formula	symmetry	system	observed	method	remark	result
Y2Mo2O7 pyrochlore	-	-	volume = 12.17 Å³/atom (diffraction)	r2SCAN meta-GGA	-	volume per atom 12.3 Å³/atom
TiGeF8	No. 148	start: r²SCAN	-	derived from DFT (r²SCAN)	-	E_g (r2SCAN starting point of G0W0) 4.44 eV
FeGaPo2	No. 13	-	-	r2SCAN meta-GGA	-	magnetization M 0.00 μB/atom
VNiSi	No. 189	-	-	r2SCAN meta-GGA	-	maximum local magnetic moment 1.45 μ_B; net magnetization 0.00 T; abs(P(E_F)) 0.00 %; energy of the lowest non-ferromagnetic order relative to the ferromagnetic state -47 meV per magnetic atom
Mn4Si3	No. 10	-	-	r2SCAN meta-GGA	-	magnetization M 1.47 μB/atom
Sm2Au9Al14	No. 139	-	-	r2SCAN meta-GGA	-	E_form -0.61 eV atom⁻¹
Ho2CrO2S4	No. 14	-	-	r²SCAN+rVV10	4f moments left out; the magnetic order is undecided	magnetization M 0.28 μB/atom
CoSe2	No. 62	-	CoSe2 (Pa-3): volume = 16.76 Å³/atom (diffraction)	r2SCAN meta-GGA	-	volume per atom 17.4 Å³/atom
ZnFe2GeN4	No. 82	-	-	r2SCAN meta-GGA	-	maximum local magnetic moment 3.39 μ_B; net magnetization 0.00 T; energy of the lowest non-ferromagnetic order relative to the ferromagnetic state -522 meV per magnetic atom
Co5Cu3Be6	No. 123	double counting: fixed, bands: r2scan, kelvin: 600	-	r²SCAN+DMFT at 600 K with a fixed double counting, paramagnetic	-	paramagnetic DMFT band gap 0.0 eV; largest long-time local moment (z component, paramagnetic DMFT) 1.03 μ_B; maximum DMFT instantaneous local moment √⟨m_z²⟩ 1.63 μ_B
GaCrMoTe4	No. 156	-	-	r²SCAN+rVV10	-	ρ 6.66 g/cm³; energy relative to competing phases 64 meV per atom; E_coh 3.58 eV atom⁻¹; total DOS at the Fermi energy 0.22 per eV per atom
AuV3O6	No. 31	-	-	r²SCAN+U	the magnetic order is undecided	maximum local magnetic moment 1.03 μ_B; net magnetization 0.33 T; abs(P(E_F)) 77 %; energy of the lowest non-ferromagnetic order relative to the ferromagnetic state 0.0 meV per magnetic atom
HfTiWAu	No. 129	-	-	r²SCAN, at 300 K with vibrations	-	vibrationally corrected r²SCAN volume at room temperature 17.78 Å³/atom
LiMn2N3	No. 36	-	-	r2SCAN meta-GGA	-	ρ 4.05 g/cm³; energy relative to competing phases 134 meV per atom; E_coh 4.16 eV atom⁻¹; total DOS at the Fermi energy 0.23 per eV per atom
YW4B	Pmmn	-	-	r2SCAN meta-GGA	-	volume per atom 16.4 Å³/atom
Li3MgNi3RuO8	No. 3	-	-	HSE06 hybrid DFT	-	calculated minimum direct band gap 1.96 eV; ρ 5.14 g/cm³; energy relative to competing phases 17 meV per atom
Zr7B8N3	P-3m1	-	-	r2SCAN meta-GGA	-	compression modulus 249 GPa
Co8Ni6Pd3Cu11	P4/mmm	-	-	r2SCAN meta-GGA	-	E_form -0.02 eV atom⁻¹
Ga	No. 63	NM calculation	Ga (Cmcm): volume = 18.68 Å³/atom (257 K, diffraction)	r2SCAN meta-GGA	-	volume per atom 18.1 Å³/atom
CoPd2Cu	No. 187	-	-	r2SCAN meta-GGA	-	compression modulus 175 GPa
KFe2Sb2	No. 65	double counting: fixed, bands: r2scan, kelvin: 600	-	r²SCAN+DMFT at 600 K with a fixed double counting	-	spectral weight on magnetic ions normalised to the total at the poorer edge of the DMFT energy gap, assigned 0 if there is no gap or a broad band sets it 0.00 %; DMFT average long-lived local moment per Fe atom 1.85 μ_B
LuY5Cu6Ge6	No. 157	-	-	r²SCAN+rVV10	-	E_form -0.77 eV atom⁻¹
WBi3	Cmce	-	-	r²SCAN+rVV10	-	E_form 0.08 eV atom⁻¹
LaY2P3	No. 193	-	-	r²SCAN+rVV10	-	volume per atom 25.1 Å³/atom
GaAlI4	P21/c	-	-	G0W0 with the Bethe-Salpeter equation (from r²SCAN)	-	calculated G0W0+BSE optical gap 4.30 eV; lowest direct excitonic transition energy from G₀W₀ and the Bethe–Salpeter equation 4.36 eV; calculated exciton binding energy included in the optical gap 0.74 eV
Li3CaCuTe3	P21/m	(113) surface	-	r²SCAN+rVV10	-	γ_surf 0.44 J m-2
BiAlO3	No. 33	-	BiAlO3 (perovskite, R3c): density = 8.201 g/cm³ (from unit-cell volume)	r2SCAN meta-GGA	-	ρ 6.28 g/cm³; energy relative to competing phases 103 meV per atom; E_coh 5.08 eV atom⁻¹
YAuRu2O6	No. 1	-	-	r2SCAN meta-GGA	-	E_form -1.65 eV atom⁻¹
CsK3CdAsP	No. 160	-	-	r2SCAN meta-GGA	-	volume per atom 40.1 Å³/atom
Ta3WMoB5O20	No. 109	-	-	HSE06 hybrid DFT	-	calculated bandgap energy 1.84 eV
Tl2TiO5	No. 62	-	-	r²SCAN+U+rVV10	-	G 43 GPa; E 115 GPa
CuFeSc2O5	No. 187	-	-	r²SCAN+U	-	stabilization energy of the most stable spin configuration found, collinear or not, relative to the trial's own configuration 16.3 meV per magnetic atom; noncollinear stabilization energy with the crystal structure held fixed 21.5 meV per magnetic atom; ∠(S_i, S_j) for the closest spins that are neither parallel nor antiparallel 120 degrees; E(lowest collinear) − E(noncollinear) 16.3 meV per magnetic atom; stabilisation energy of non-coplanar magnetic order with respect to the lowest-energy planar or collinear order 0.0 meV per magnetic atom; E_FM − E_min (minimum over collinear and non-collinear orders) 253 meV per magnetic atom